Crystal, Symmetry, System, Functional, Remark, Result, expt.
orthorhombic NaCaSbO4, Pbcn, -, r²SCAN, -, electron self-trapping energy 0.31 eV; separation between the self-trapped electron level and the bottom of the conduction band 2.14 eV, -
hexagonal KC6, P63/mmc, -, r2SCAN+rVV10, -, atomic volume 12 Å3/atom, -
tetragonal NbRh5P, P4/mmm, -, r²SCAN, -, rigidity modulus 120 GPa; Young modulus 312 GPa, -
tetragonal TlCuMgCdS4, I-4, neutral point defect Va(Cd), r2SCAN+rVV10, -, vacancy-induced change in total magnetic moment 0.00 Bohr magnetons, -
orthorhombic InAl3As4, Pmn21, -, r²SCAN, -, atomic volume 24 Å3/atom, -
triclinic Y2Bi12PtRuO24, P-1, -, r²SCAN, the magnetic order is undecided, net spin moment 0.1 Bohr magnetons per atom, -
rock-salt ScBi, Fm-3m, -, r2SCAN+rVV10, -, computed VBM–CBM gap 0.0 eV, -
orthorhombic Al4Sb2Te2Se, Cmc21, -, r2SCAN+rVV10, -, net spin moment 0.0 Bohr magnetons per atom, -
Y2Pd, Pnma, (001) surface, r²SCAN, -, surface energy per unit area 1.1 J m⁻², -
orthorhombic Sc2ZrGe5Te, Pmmn, -, r²SCAN, -, net spin moment 0.0 Bohr magnetons per atom, -
trigonal Zr3Ti3Mo4Te3Se7S10, P3, -, r2SCAN+rVV10, -, ΔE_f -1.2 eV atom⁻¹, -
tetragonal Zn3Al6SiP4Se8, I-42m, -, HSE06, -, computed minimum vertical gap between the valence and conduction bands 2.56 eV; computed band gap including spin-orbit coupling 2.49 eV, -
orthorhombic Ti22Ta2O49, Pmm2, -, r2SCAN+U, -, density ρ 4.39 g/cm^3; energy relative to the most stable decomposition products 28 meV/atom, -
tetragonal La5Se4S4, I-4, (100)-oriented surface, r2SCAN+rVV10, -, surface energy per unit area 0.6 J m⁻², -
monoclinic Ag7MnV7SiF48, C2/m, -, r²SCAN, the magnetic order is undecided, maximum atomic magnetic moment μ_max 4.05 Bohr magnetons; μ_0M 0.06 T; energy advantage of parallel spin alignment over the best alternative arrangement 0.0 meV per magnetic atom, -
cubic Sc3ZnN, Pm-3m, -, r²SCAN, -, net spin moment 0.0 Bohr magnetons per atom, -
Na6Li16Au7, Fm-3m, -, r²SCAN, -, net spin moment 0.0 Bohr magnetons per atom, -
tetragonal CuInSiS4, I-4, -, HSE06, -, computed VBM–CBM gap 2.8 eV, -
tetragonal NiPt, P4/mmm, -, r²SCAN, the magnetic order is undecided, maximum atomic magnetic moment μ_max 1.04 Bohr magnetons; μ_0M 0.55 T; absolute value of the spin polarization at E_F 65 %; energy advantage of parallel spin alignment over the best alternative arrangement 4 meV per magnetic atom, "Ni0.5Pt0.5 (alloy, Fm-3m): ordered moment 0.28 μB (for Ni, magnetic diffuse neutron scattering), saturation moment per atom 0.22 μB (average moment per atom)"
triclinic Ag2VO2(AsO4), P-1, -, r²SCAN, -, computed VBM–CBM gap 1.7 eV, -
Ni4As3P2, P-6m2, -, r²SCAN, -, rigidity modulus 53 GPa; Young modulus 141 GPa, -
MgCrO4, I-4, -, r2SCAN0, -, computed minimum vertical gap between the valence and conduction bands 5.64 eV; density ρ 1.73 g/cm^3; energy relative to the most stable decomposition products 240 meV/atom, -
orthorhombic ScAl3O6, Pna21, -, HSE06, -, computed minimum vertical gap between the valence and conduction bands 6.93 eV, -
monoclinic Mg2C3 (magnesium sesquicarbide), C2/m, (010)-oriented surface, r²SCAN, -, ionization potential 4.2 eV, -